{"compound": "Nb3WC4", "space_group": "#166", "system": "Ta dopant on a W site, 1 in 4", "method": "BEEF-vdW", "substitution energy [eV]": -1.68}
{"compound": "Ca2MnPt4Ga3", "space_group": "#115", "system": "neutral Ca on the Pt site (site 2 of 3), 30-atom cell, from the pure elements", "method": "MACE-MPA-0 (machine-learned potential)", "defect formation enthalpy ΔHf [eV]": 1.71}
{"compound": "Mn3Co2", "space_group": "C2/c", "system": "(001) surface, 8.7 Å film", "method": "DFT (LDA)", "remark": "doubtful", "workfunction [eV]": 4.30}
{"compound": "Na2YTlBr6", "space_group": "#146", "system": "Co dopant on a Tl site, 1 in 4", "method": "r2SCAN+rVV10", "calculated max. energy gap near EF [eV]": 1.529, "calculated energy gap between occupied and unoccupied states [eV]": 1.529}
{"compound": "Ag8In3", "space_group": "C2/m", "system": "(100) surface, 4.5 Å film", "method": "DFT-r2SCAN", "workfunction [eV]": 4.10}
{"compound": "PtS", "space_group": "P42/m", "method": "DFT-HSE06", "calculated max. energy gap near EF [eV]": 1.298, "calculated energy gap between occupied and unoccupied states [eV]": 1.298, "measured": "PtS (P42/mmc): band gap = 0.64 eV (thermal gap)"}
{"compound": "FeGa5", "space_group": "I4/mcm", "system": "Al substituting for Fe, 1 in 8", "method": "r2SCAN+rVV10", "remark": "doubtful", "net magnetic moment of the simulation cell (spin only) [μ_B]": 10.61}
{"compound": "FeCo7Ni2", "space_group": "P3m1", "method": "DFT-r2SCAN", "average DOS within approximately ±0.4 eV of the Fermi level [states/eV per atom]": 0.753, "spin polarization near the Fermi level [%]": -66.49, "highest spin magnetic moment among all atomic sites [μ_B]": 2.738}
{"compound": "MoWRu4Ni4", "space_group": "#38", "method": "DFT-r2SCAN", "calculated energy gap [eV]": 0.00}
{"compound": "wolframite-type magnesium tungsten oxide", "space_group": "#13", "system": "Sb dopant on a W site, 1 in 4", "method": "TPSS", "remark": "doubtful: it includes the strain energy of another functional's geometry", "substitution energy [eV]": 4.69}
{"compound": "TaNbC2", "space_group": "#129", "method": "r2SCAN-L", "remark": "doubtful: it includes the strain energy of another functional's geometry", "ΔEf [eV per atom]": -0.68}
{"compound": "wurtzite-derived magnesium germanium nitride", "system": "Mn dopant on a Ge site, 1 in 8", "method": "DD-r2SCANH", "remark": "doubtful", "calculated max. energy gap near EF [eV]": 2.377, "measured": "MgGeN2 (Pna21): band gap = 4.28 eV (film, optical transmittance)"}
{"compound": "Hf2Ti2VN5", "space_group": "#166", "system": "P dopant on a N site (next to 6 Hf), 6.67% P", "method": "DFT-r2SCAN", "remark": "doubtful: the run may have ended in a false, metastable or unconverged electronic or spin state", "net magnetic moment of the simulation cell (spin only) [μ_B]": 0.127, "highest spin magnetic moment among all atomic sites [μ_B]": 0.012}
{"compound": "BaAg2Bi2", "space_group": "#2", "system": "Zn dopant on an Ag site (6-fold site), 1 in 12", "method": "DFT-r2SCAN", "a-axis lattice constant [Å]": 4.894, "cell parameter along the b axis [Å]": 4.967, "c-axis lattice parameter [Å]": 12.06, "mean dopant-site bond length (CN = 6) [Å]": 2.980, "relative change in volume per atom [%]": -0.369}
{"compound": "Hf2Ru6C", "space_group": "Fm-3m", "method": "DFT-r2SCAN", "a-axis lattice constant [Å]": 7.965}
{"compound": "BaMnAl3", "space_group": "#221", "method": "DFT-HSE06", "average DOS within approximately ±0.4 eV of the Fermi level [states/eV per atom]": 0.273, "shear modulus (VRH average) [GPa]": 55.99, "E_Hill [GPa]": 134.9, "C11 [GPa]": 207.8, "C12 [GPa]": 10.20, "C44 [GPa]": 37.54}